DFT results

crystal	symmetry	case	functional	remark	result	measured
LaSbO	I4/mmm, #139	-	r2SCAN meta-GGA	-	electrons per atom (filled shells, Sb 5p) 3.4; band centre from the Fermi level (filled shells, Sb 5p) -2.82 eV; electrons per atom (filled shells, O 2p) 4.7; band centre from the Fermi level (filled shells, O 2p) -4.55 eV	-
Y3Sc	Imm2, #44	-	r2SCAN meta-GGA	-	log moment slope with log volume 0.56; hydrostatic bulk modulus 42.9 GPa	-
AgZn2F6	C2/m	-	r2SCAN meta-GGA	-	Curie Weiss temperature -29 K	-
NiZr2S4	Cm, #8	-	HSE06 hybrid DFT	-	calculated band gap 0.75 eV	-
BaCaIr2N2	P-4m2, #115	-	r2SCAN meta-GGA	metallic, and in good metals electrons carry most of the heat	electronic thermal conductivity by Wiedemann Franz at 300 K 150 W/(m K); bulk over shear modulus 2.18; longitudinal sound speed 4.71 km/s; transverse sound speed 2.51 km/s; mean sound speed 2.81 km/s; Debye temperature 316 K; minimum lattice thermal conductivity 0.77 W/(m K)	-
K2Zn2O3	C2/m	-	r2SCAN meta-GGA	-	nearest neighbours (Zn–O) 1.89 Å; nearest neighbours (K–O) 2.63 Å	-
CdCoSnO4	Imma, #74	-	r2SCAN+U shifted to the HSE06 gap	-	refractive index at 589 nm (along a) 2.04; refractive index at 589 nm (along b) 2.10; refractive index at 589 nm (along c) 2.07	-
Tl2Fe2Br7	Cm, #8	-	r2SCAN+U+rVV10	-	magnetisation 0.030 T	-
Ni2PdPtSi2	P4mm, #99	-	r2SCAN meta-GGA	-	states at Fermi level with spin-orbit coupling 0.13 per eV per atom	-
Y2RuPdAl4	Amm2, #38	-	r2SCAN meta-GGA	-	bulk modulus 91 GPa	-
NbFe2Ni	P4/mmm, #123	-	r2SCAN meta-GGA	-	interband ε2 (0.5 eV) 35; interband ε2 (0.75 eV) 32; interband ε2 (1 eV) 29; interband ε2 (1.25 eV) 25; interband ε2 (1.5 eV) 33; interband ε2 (2 eV) 41	-
Cs6GaBi3	P21/m, #11	-	r2SCAN+rVV10	-	nearest neighbours (Ga–Bi) 2.68 Å; nearest neighbours (Cs–Bi) 3.81 Å; nearest neighbours (Cs–Cs) 3.82 Å; nearest neighbours (Cs–Ga) 3.91 Å	-
NbPd6Au	P4/mmm, #123	-	r2SCAN meta-GGA	-	energy of formation -0.33 eV per atom	-
BaAu4As2	C2/m	-	r2SCAN+rVV10	-	resistivity times mean free path along worst axis 115 ×10⁻¹⁶ Ω m²	-
Gd5Ge3C	P63/mcm, #193	155Gd Mössbauer spectroscopy	r2SCAN meta-GGA	-	mean isomer shift against a source in SmPd3 0.38 mm/s	-
EuLu2F8	C2/m, #12	151Eu Mössbauer spectroscopy	r2SCAN meta-GGA	-	isomer shift against EuF3 (Eu) -16.4 mm/s; quadrupole coupling (Eu) 9.08 mm/s; field gradient Vzz (Eu) 7.22 ×10²¹ V/m²; field gradient's asymmetry (Eu) 0.33	-
SrMg2Zn2Sn2	R-3m, #166	-	r2SCAN meta-GGA	-	states at the Fermi level 0.18 per eV per atom	-
MnVO3	Cmcm	-	r2SCAN+U	-	Curie temperature 73 K; mean field temperature 155 K; Curie Weiss temperature 18 K; magnon bandwidth 135 meV; spin wave stiffness 29 meV Å²; exchange stiffness 0.93 pJ/m	MnVO3 (Pnma): Curie-Weiss temperature -154 K (for Mn, fitted between 120 and 200 K, from the magnetic susceptibility, on a polycrystal); MnVO3 (triclinic ilmenite (phase I), P-1): Curie temperature 70 K
Cu2Ga2TeSe3	C2, #5	-	r2SCAN meta-GGA	-	quadrupole coupling size (Ga) 2.53 MHz; highest NQR line (Ga) 1.41 MHz; field gradient Vzz (Te) -28.7 ×10²¹ V/m²; field gradient's asymmetry (Te) 0.71	-
Y3MgIn4Te8	R-3m	-	r2SCAN+rVV10	-	absorption of a small sphere in water (400 to 700 nm) 4.7 μm²/μm³; absorption of a small sphere in water (700 to 1350 nm) 1.8 μm²/μm³	-
CsIn2I3	C2/c, #15	-	r2SCAN+rVV10	-	mean Bader basin volume (Cs) 40.1 Å³; mean Bader basin volume (In) 34.8 Å³; mean Bader basin volume (I) 54.7 Å³	-
Au4Ga3Sb3	P3m1, #156	-	r2SCAN meta-GGA	-	energy of formation -0.07 eV per atom	-
VGaAl	I4/mmm, #139	-	r2SCAN meta-GGA	-	mean Bader charge (V) 0.48 e; mean Bader charge (Ga) -1.49 e; mean Bader charge (Al) 1.02 e	-
KH2PO3S	Cm, #8	-	r2SCAN meta-GGA	-	electron mass (at 20° from c) 0.42 m_e; electron mass (across that direction) 0.50 m_e	-